Computed values

Q: What does HSE06 give for LaLu<sub>2</sub>AlO<sub>6</sub> [Pmn2<sub>1</sub>, No. 31]?
A: The calculated band gap E<sub>g</sub> is 5.21 eV.

Task: estimate the PBE result for Ba<sub>3</sub>Ti<sub>2</sub>SnO<sub>9</sub> [Cmmm, No. 65] (+2% equibiaxial strain in (001), other strain components zero).
Answer: mean in-plane normal stress in the tension-positive convention 6.397 GPa

Task: estimate the rev-vdW-DF2 result for Al2NP [P3m1].
Answer: cell volume per atom 15.1 Å³/atom

Q: What does PBE give for InGaAsSb [R3m, No. 160]?
A: The cell volume per atom is 30.4 Å³/atom.

Task: estimate the MACE-MPA-0 (machine-learned potential) result for LaAlSc<sub>2</sub>O<sub>6</sub> [R32, No. 155].
Answer: VRH shear modulus G 51.50 GPa, Hill-averaged Young's modulus 137.2 GPa, elastic stiffness c11 255.9 GPa, elastic stiffness c12 137.0 GPa, elastic stiffness c13 75.71 GPa and elastic stiffness c33 177.3 GPa

Q: What does MACE-MPA-0 (machine-learned potential) give for YTlSSe [R3m, No. 160]?
A: The formation enthalpy is -1.45 eV per atom.

Task: estimate the SevenNet-l3i5 (machine-learned potential) result for ordered NbW<sub>0.5</sub>Mo<sub>1.5</sub> [Cmm2, No. 35] ((001) biaxial strain, ε = -1%).
Answer: energy relative to the unstrained structure 2.328 meV per atom and mean in-plane normal stress in the tension-positive convention -2.329 GPa

Q: What does optB88-vdW give for Ti<sub>2</sub>Pt<sub>3</sub>Se<sub>10</sub> [P-3m1, No. 164] ((0001) biaxial strain, ε = +2.4%) (remark: doubtful)?
A: The DOS near E<sub>F</sub> (about ±0.4 eV) is 0.318 states/eV per atom.

Q: What does CHGNet 0.3.0+D3(BJ) (machine-learned potential) give for ordered Sc<sub>0.75</sub>In<sub>0.25</sub>N [Pm-3m, No. 221] ((001) biaxial strain, ε = -0.8%)?
A: The energy relative to the unstrained structure is 1.195 meV per atom and the mean in-plane normal stress in the tension-positive convention is -2.073 GPa.

Task: estimate the MACE-MPA-0 (machine-learned potential) result for InScY<sub>4</sub>N<sub>6</sub> [P-6m2, No. 187].
Answer: bulk modulus B<sub>0</sub> 115 GPa

Task: estimate the optB88-vdW result for Mn6AuGaC2 [P4/mmm] (+0.5% biaxial strain in the (100) plane) (remark: doubtful: it includes the strain energy of another functional's geometry).
Answer: energy relative to the unstrained structure 0.398 meV per atom

Task: estimate the PBE result for Mg<sub>5</sub>ZnSe<sub>6</sub> [Cmmm, No. 65].
Answer: cell volume per atom 20.7 Å³/atom

Q: What does PBE give for vanadium nitride (VN) [Fm-3m, No. 225] (at a pressure of 9 GPa)?
A: The cell volume per atom is 8.5 Å³/atom.
Experimentally, VN (Fm-3m) at ambient pressure has a volume of 8.77 Å³/atom (diffraction).

Q: What does PBEsol give for MgReSbBi [I4/mmm, No. 139] (remark: doubtful)?
A: The DOS near E<sub>F</sub> (about ±0.2 eV) is 0.783 states/eV per atom.

Q: What does PET-MAD-S 1.6 (machine-learned potential) give for HfTiMo2C4 [C2/m] (-3% uniaxial strain along [010])?
A: The cell volume per atom is 10.7 Å³/atom.

Task: estimate the AM05 result for ZnMnS<sub>2</sub> [Cm, No. 8].
Answer: formation enthalpy -0.58 eV per atom

Task: estimate the PBE result for InAlP2 [P3m1].
Answer: elastic stiffness c33 146.1 GPa, elastic stiffness c44 30.49 GPa, ν (Hill average) 0.274, empirically estimated Vickers hardness 5.592 GPa, aggregate compressional wave velocity V<sub>P</sub> 5.750 km/s and polycrystalline shear wave velocity 3.207 km/s

Q: What does PET-OMat-S (machine-learned potential) give for Sc<sub>2</sub>GaYN<sub>4</sub> [Imm2, No. 44]?
A: The cell volume per atom is 12.1 Å³/atom.

Task: estimate the PET-OMAD-S (machine-learned potential) result for Cs<sub>2</sub>PbSnCl<sub>6</sub> [P4/mmm, No. 123].
Answer: cell volume per atom 34.5 Å³/atom

Q: What does PET-OMAD-S (machine-learned potential) give for KMgAs [P4/nmm, No. 129] ((100) biaxial strain, ε = -3%)?
A: The cell volume per atom is 25.1 Å³/atom.

Q: What does r2SCAN give for TlGa<sub>3</sub>AlP<sub>5</sub> [R3m, No. 160]?
A: The formation enthalpy is -0.39 eV per atom.

Task: estimate the rev-vdW-DF2 result for SnSi3C2Ge2 [R3m].
Answer: formation enthalpy 0.18 eV per atom

Task: estimate the SevenNet-0 (machine-learned potential) result for Ba<sub>3</sub>Al<sub>2</sub>HfO<sub>8</sub> [Cm, No. 8].
Answer: formation enthalpy -2.95 eV per atom

Task: estimate the HSE06@PBE result for hexagonal Ge<sub>2</sub>Bi<sub>2</sub>Te<sub>5</sub> (-1.5% equibiaxial strain in (0001), other strain components zero).
Answer: calculated band gap E<sub>g</sub> 0.85 eV

Task: estimate the MACE-MPA-0 (machine-learned potential) result for Cu2InAlO4 [P-3m1].
Answer: elastic stiffness c44 23.80 GPa

Q: What does MACE-MPA-0 (machine-learned potential) give for MnSnNP [P3m1, No. 156] (under uniaxial strain of +0.5% in the [1-100] direction)?
A: The energy relative to the unstrained structure is 0.060 meV per atom and the σ (uniaxial, tension positive) is 0.227 GPa.

Task: estimate the LDA result for BaSrGe<sub>2</sub>S<sub>6</sub> [P-6m2, No. 187] (remark: doubtful: it includes the strain energy of another functional's geometry).
Answer: formation enthalpy -1.04 eV per atom

Task: estimate the PBEsol result for niobium phosphide (NbP) [P-6m2, No. 187].
Answer: DOS near E<sub>F</sub> (about ±0.2 eV) 0.261 states/eV per atom, average band velocity magnitude at E<sub>F</sub> 3.113 10⁵ m/s, polarization-averaged intraband plasma energy 2.166 eV, c-axis Drude plasma frequency 2.614 eV, directionally averaged resistivity–mean free path product 42.86 10⁻¹⁶ Ω m² and resistivity–mean free path product in the basal plane 50.92 10⁻¹⁶ Ω m²

Task: estimate the PBE result for Pb<sub>2</sub>LaTaO<sub>6</sub> [C2/m, No. 12].
Answer: Pb-site bond length averaged over the 5 nearest neighbours 2.606 Å

Task: estimate the PBEsol result for Ca<sub>3</sub>Zn<sub>4</sub>As<sub>4</sub> [Immm, No. 71] (at a pressure of 2.5 GPa).
Answer: cell volume per atom 19.2 Å³/atom

Q: What does LDA give for delta-MoN [P63mc] (-3% biaxial strain in the (0001) plane)?
A: The calculated band gap E<sub>g</sub> is 0.00 eV.
When unstrained MoN (hexagonal, ordered, P63mc) is measured, the band gap is 0 eV (a metal, no gap).

Task: estimate the PBE result for LaPb3 [Pm-3m] (remark: doubtful).
Answer: average band velocity magnitude at E<sub>F</sub> 5.051 10⁵ m/s